1. BaPbHfSnO6 [P4/mmm], 2 + 2 superlattice: SCAN (remark: doubtful: it includes the strain energy of another functional's geometry) heat of formation -2.65 eV/atom
2. PdCuSnBi [P3m1]: PBEsol heat of formation -0.21 eV/atom
3. orthorhombic MgZnSe2 [Pmc21, orthorhombic], (1+1) SL: r²SCAN (remark: doubtful: it includes the strain energy of another functional's geometry) heat of formation -1.14 eV/atom
4. monoclinic Pd2SiGe [P21/c, monoclinic], (2+2) SL: PBEsol heat of formation -0.56 eV/atom
5. trigonal Ga2AlInN2As2 [P3m1, trigonal], (1+1) SL: PBEsol heat of formation -0.04 eV/atom
6. tetragonal Pb2GeSn [P-4m2, tetragonal]: WC (remark: doubtful: it includes the strain energy of another functional's geometry) heat of formation 0.25 eV/atom
7. hexagonal V4C2AsP [P-6m2, hexagonal], (1+1) SL: PBEsol heat of formation -0.72 eV/atom
8. Hf2TiSnC2O2 [Pm], 2 + 2 superlattice: PBEsol heat of formation -1.39 eV/atom
9. trigonal Al2Ga2SbAs3 [P3m1, trigonal], (2+2) SL: PET-MAD-S 1.6 (machine-learned potential) heat of formation -0.44 eV/atom
10. BaSrZr2O6 [P4/mmm]: PBEsol heat of formation -3.39 eV/atom
11. Bi2S3, two-dimensional (2D) nanosheet: PET-OMAD-S+D3(BJ) (machine-learned potential) heat of formation -0.42 eV/atom
12. Pt2NiPdGe4 [Pm], 2 + 2 superlattice: PBE heat of formation -0.42 eV/atom
13. hexagonal CsTaS3 [P63mc, hexagonal]: r²SCAN heat of formation -1.36 eV/atom
14. LiLaCdSbAs [Pmmm], 1 + 1 superlattice: r²SCAN heat of formation -0.78 eV/atom
15. FeB-type TiSi: PBE (remark: doubtful: it includes the strain energy of another functional's geometry) heat of formation -0.78 eV/atom; vs observed: formation enthalpy -39.2 kcal/mol, or -0.85 eV/atom (orthorhombic)
16. rhombohedral La2CF [R-3m, rhombohedral]: LDA heat of formation -1.58 eV/atom
17. orthorhombic YTaSiGe [Pmc21, orthorhombic], (1+1) SL: PBE (remark: doubtful: it includes the strain energy of another functional's geometry) heat of formation -0.46 eV/atom
18. tetragonal Mn2Cu2Cd2AlIn [P4mm, tetragonal], (1+1) SL: SevenNet-l3i5 (machine-learned potential) heat of formation 0.05 eV/atom
19. orthorhombic FeCoPt2Pd2Ni2 [Pmmm, orthorhombic], (2+2) SL: MACE-MPA-0 (machine-learned potential) heat of formation -0.08 eV/atom
20. FeMnPdNi [Pmmm]: MACE-MPA-0 (machine-learned potential) heat of formation -0.04 eV/atom
21. Co2NiPdGeSi3 [Pm], 1 + 1 superlattice: LDA heat of formation -0.56 eV/atom
22. ZrSnS2Se2 [P3m1]: LDA heat of formation -0.99 eV/atom
23. trigonal Cd2ZnSe3 [P3m1, trigonal]: PBE+D3(BJ) (remark: doubtful: it includes the strain energy of another functional's geometry) heat of formation -0.56 eV/atom
24. monoclinic Ta2ZrNbSi3Ge [Pm, monoclinic], (2+2) SL: LDA (remark: doubtful: it includes the strain energy of another functional's geometry) heat of formation -0.38 eV/atom
25. orthorhombic NaTaO3 [Amm2, orthorhombic]: PW91 (remark: doubtful: it includes the strain energy of another functional's geometry) heat of formation -2.69 eV/atom; vs observed: NaTaO3 (orthorhombic perovskite, Pnma): formation enthalpy -1378 kJ/mol (powder, 298 K, oxide melt solution calorimetry with thermochemical cycle)
26. trigonal CoCu [P-3m1, trigonal]: PBE heat of formation 0.06 eV/atom
27. rhombohedral Y2CF [R-3m, rhombohedral]: PBEsol heat of formation -1.61 eV/atom
28. InSe, sheet: r2SCAN+rVV10 heat of formation -0.60 eV/atom
29. monoclinic Zn6SSe5 [Cm, monoclinic]: PBEsol+D3 (remark: doubtful: it includes the strain energy of another functional's geometry) heat of formation -0.67 eV/atom
30. TaMoAs2 [P21/m]: PBEsol (remark: doubtful: it includes the strain energy of another functional's geometry) heat of formation -0.38 eV/atom
31. rhombohedral Ga2NP [R3m, rhombohedral]: MACE-MPA-0 (machine-learned potential) heat of formation -0.22 eV/atom
32. hexagonal WMoSe4 [P-6m2, hexagonal]: LDA heat of formation -0.67 eV/atom